DFT results

ordered Zr₀.₂Ti₀.₈N in Immm by GFN1-xTB (tight binding) -> volume 9.4 Å^3/atom
rocksalt InP in Fm3̄m by GFN1-xTB (tight binding) (remark: without LO-TO splitting) -> top zone-centre optical mode 237 1/cm [measured: InP (F-43m): highest zone-centre phonon = 304 cm⁻¹ (at room temperature, by Raman scattering, on a single crystal)]
6H-ZnS in P63mc by r2SCAN+D3(BJ)-ATM -> theoretical band gap Eg 2.59 eV [measured: band gap = 3.84 eV (6H)]
AlBN₂ in Pmma, under 3 GPa by DFT (LDA) -> CBM effective mass 0.53 mₑ
vanadium hydride (V₂H) in C222 by DFT-r2SCAN -> E_form -0.19 eV/atom
tin nitride (Sn₃N₄) in I4̄3d by r2SCAN+D3(BJ) -> CBM effective mass 0.10 mₑ
LiNaB₂O₄ in I4̄, uniaxial [110] strain of -2.4% by DFT-PBE -> c-axis lattice parameter 19.66 Å, mass density 2.977 g/cm3, average distance from each atom to its closest neighbor 1.650 Å, minimum first-shell coordination distance d_min of Li 2.055 Å, maximum first-shell Li–neighbour separation r_max 2.140 Å, average transverse strain 0.819 %
lead barium zirconium oxide (PbBaZr₂O₆) in P4/mmm by DFT-PBEsol -> volume 14.5 Å^3/atom